Calculated properties

According to HSE06 hybrid DFT, ZnGa2GeN4 (space group I-42m) has a theoretical energy gap of 3.00 eV. In the lab, ZnGa2GeN4 (alloy, P63mc) shows a band gap of 3.02 eV.
At the HSE06 hybrid DFT level, ordered Ge0.5Si0.5S2 (space group I-4) shows a theoretical energy gap of 3.51 eV.
According to r2SCAN meta-GGA, Ti3Fe4Os2Si3 (space group I4/mmm) has a theoretical energy gap of 0.08 eV.
According to HSE06 hybrid DFT, Tl2CaO4 (space group Cmcm) has a theoretical energy gap of 1.03 eV.
According to HSE06 hybrid DFT, ZrTi2S6 (space group C2/m) has a theoretical energy gap of 0.93 eV.
At the HSE06 hybrid DFT level, MgZnGeTe3 (space group R3m) shows a theoretical energy gap of 1.85 eV.
At the r2SCAN meta-GGA level, half-Heusler ZrIrAs shows a theoretical energy gap of 0.66 eV.
According to HSE06 hybrid DFT, Ga6Ge2SiS3 (space group Pna2_1) has a theoretical energy gap of 1.81 eV.
At the DD-r2SCANH with spin-orbit coupling level, ordered W0.4Mo0.6Se0.4S1.6 (space group P3m1) shows a theoretical energy gap of 0.89 eV.
According to HSE06 hybrid DFT, Cs2BrClF2 (space group I4mm) has a theoretical energy gap of 4.28 eV.
At the r2SCAN meta-GGA level, MgIr4GaAl2 (space group P4/mmm) shows a theoretical energy gap of 0.00 eV.
According to DD-r2SCANH with spin-orbit coupling, BaYIO6 (space group P312) has a theoretical energy gap of 5.87 eV.
According to r2SCAN meta-GGA, KCuThTe3 (space group Cmcm) has a theoretical energy gap of 1.35 eV.
According to an optimally tuned hybrid with spin-orbit coupling, AuPH2 (space group I-42d) has a theoretical energy gap of 3.96 eV.
According to HSE06+D3, Cd2SeBr2 (space group I-4m2) has a theoretical energy gap of 2.68 eV.
According to HSE06 hybrid DFT, chrysoberyl (BeAl2O4) has a theoretical energy gap of 8.33 eV. In the lab, it shows a band gap of 9.0 eV (single crystal, 300 K, estimate from VUV reflection and luminescence excitation spectra).
According to r2SCAN meta-GGA, Er2AlGe2 (space group P4/mbm) (remark: 4f levels left out) has a theoretical energy gap of 0.00 eV.
At the HSE06 hybrid DFT level, RbNaHF (space group P4/nmm) shows a theoretical energy gap of 4.94 eV.
At the optB86b-vdW level, SbSeBr (space group Pnma) shows a theoretical energy gap of 1.23 eV. In the lab, it shows a band gap of 1.84 eV (SbSI type).
At the DD-r2SCANH with spin-orbit coupling level, Sr2CdP2 (space group Pmmn) shows a theoretical energy gap of 1.60 eV.
According to an optimally tuned hybrid with spin-orbit coupling, NaNbO2(OH)2 (space group Pc) has a theoretical energy gap of 5.91 eV.
At the HSE06 hybrid DFT level, Sr2(PF6)2ClF (space group C2) shows a theoretical energy gap of 7.82 eV.
According to HSE06 hybrid DFT, Ba3La8CdSe16 (space group P-4) has a theoretical energy gap of 2.04 eV.
According to G0W0 with spin-orbit coupling, NaBiF4 (space group I4_1/a) has a theoretical energy gap of 6.80 eV.